DFT results

| crystal | space group | system | theory | V/N [Å3/atom] | observed |
|---|---|---|---|---|---|
| zinc-blende AlP | F4̄3m | biaxial ε_∥ = -0.8%, (111) plane | DFT-PBEsol | 20 | - |
| ScBi₂FeO₆ | R3 | biaxial ε_∥ = +0.5%, (0001) plane | CHGNet 0.3.0 (machine-learned potential) | 14 | - |
| LiAgAu₂Br₈ | P1̄ | - | SevenNet-0+D3(BJ) (machine-learned potential) | 26 | - |
| ZrSi₂ | I4/mmm | - | DFT-PBE | 17 | ZrSi2 (Cmcm): volume 16.79 Å³/atom (diffraction) |
| SnCdS₂ | P4/mmm | - | DFT-PBEsol | 21 | - |
| Ba₂SnZrO₆ | P4/mmm | - | DFT-PBEsol | 14 | - |
| Ta₃Co₃Ge₂Si | P6̄ | - | DFT-PBE | 14 | - |
| A15 Ta₃Si | Pm3̄n | +3% axial strain in the [110] direction | DFT-PBE | 17 | - |
| PdFe | P6̄m2 | - | EAM (force field) | 13 | - |
| CaPbTi₂O₆ | P4mm | +2.4% axial strain in the [110] direction | DFT-PBEsol | 12 | - |
| PdNi₇ | P2/m | biaxial ε_∥ = +1.5%, (001) plane | MEAM (force field) | 12 | - |
| InBNP | P3m1 | biaxial ε_∥ = -2.4%, (0001) plane | DFT-PBEsol | 13 | - |